Simulation summary

Crystal  Symmetry  System  lab value  Theory  Remark  Result
La2Ni2Rh  Immm  -  -  DFT (r2SCAN)  -  density 8.46 g/cm³; energy above competing phases 51 meV/atom; cohesive energy 4.96 eV/atom; states at Fermi level 0.85 per eV per atom
Mg2Pd5Te  Pbam, #55  -  -  r²SCAN, from the optical spectrum  -  plasma energy of the free electrons 3.88 eV
BaSrCuSi  R3m  -  -  r²SCAN+rVV10  -  shear modulus 11 GPa; Young's modulus 28 GPa
LuNiO3  Pnma, #62  -  -  DFT (r2SCAN)  -  lead of the lowest order, collinear or not, over parallel spins 0.0 meV per magnetic atom
Sc3VO6  R-3, #148  -  -  HSE06, on the structure from r²SCAN+U, of the electrons alone, at long wavelengths  -  birefringence 0.021; refractive index 2.036
Rh4Zn3Sb  I4/mmm, #139  -  -  DFT (r2SCAN)  -  formation energy -0.51 eV per atom
Zr3Co8Cu  R3m, #160  -  -  DFT (r2SCAN)  -  volume 13.4 Å³ per atom
pseudobrookite MgTi2O5  -  -  formation enthalpy = -2509 kJ/mol (298 K, NIST-JANAF thermochemical tables)  r²SCAN+rVV10  -  formation energy -3.32 eV per atom
HfO2  Pbcn, #60  -  -  DFT (r2SCAN)  -  largest acousto-optic figure of merit for longitudinal sound 1.17 10⁻¹⁵ s³/kg; largest Brillouin figure n⁷p²/ρv 39.8 10⁻⁹ m² s/kg; change of the mean refractive index with pressure 0.62 10⁻³ per GPa; largest stress-optic coefficient 10.53 per TPa
Pr12Ni6Sb  Im-3, #204  -  -  r²SCAN, for the best-conducting or the mean polarisation  above a zero of ε1 at 0.58 eV that is too damped to count  energy of the lowest plasmon for the best-conducting or the mean polarisation 11.98 eV
La3AlTe6  Cmc2_1, #36  -  -  Boltzmann equation in r²SCAN  -  share of the lattice thermal conductivity that is tunnelling between modes at 300 K by the Boltzmann equation in r2SCAN 9.00 %; ratio of the best direction's lattice thermal conductivity to the worst's at 300 K by the Boltzmann equation in r2SCAN 1.25; lattice thermal conductivity in its worst direction at 300 K by the Boltzmann equation in r2SCAN 1.20 W/(m K); mean width of the phonons, as a share of their frequency, in r2SCAN at 300 K 1.3 %; mean lattice thermal conductivity at 300 K by the Boltzmann equation in r2SCAN 1.40 W/(m K)
Sc2Pd3Ga  P-3m1, #164  -  -  DFT (r2SCAN)  -  calculated band gap 0.00 eV
Bi2Se3  Pnma, #62  -  Bi2Se3 (quintuple-layer structure, R-3m): band gap = 0.3 eV (ARPES)  HSE06+D3  -  calculated band gap 1.42 eV
SrCrO4  P2_1/c, #14  -  highest zone-centre phonon = 970 cm⁻¹ (single crystal, Raman spectroscopy)  r²SCANh  without LO-TO splitting  highest zone-center phonon frequency 992 cm⁻¹
Nb4CrSi3  I4/mcm, #140  -  -  DFT (r2SCAN)  -  shear modulus 113 GPa; Young's modulus 283 GPa
Er2Si2O7  C2/m  temperature: 300  thermal conductivity = 4.6 W/(m K) (polycrystal, 295 K, steady-state thermoreflectance)  hybrid DFT (HSE06)  -  lattice thermal conductivity in its best direction at 300 K by the Boltzmann equation in HSE06 11.58 W/(m K); mean lattice thermal conductivity with one isotope of each element at 300 K by the Boltzmann equation in HSE06 9.44 W/(m K); share of the heat-carrying phonons' scattering that is by four-phonon collisions at 300 K by the Boltzmann equation in HSE06 9.9 %; free path beyond which half of the heat is carried at 300 K by the Boltzmann equation in HSE06 68.0 nm; lattice thermal conductivity along a at 300 K by the Boltzmann equation in HSE06 11.26 W/(m K); lattice thermal conductivity along b at 300 K by the Boltzmann equation in HSE06 7.28 W/(m K)